C (space group Fd-3m)
functional: PET-OMat-S (machine-learned potential)
volume per atom: 6 Å3/atom
experiment: volume = 5.67 Å³/atom (diffraction)

ErAs (space group F-43m)
functional: SevenNet-0 (machine-learned potential)
volume per atom: 33 Å3/atom
experiment: ErAs (Fm-3m): volume = 23.54 Å³/atom (diffraction)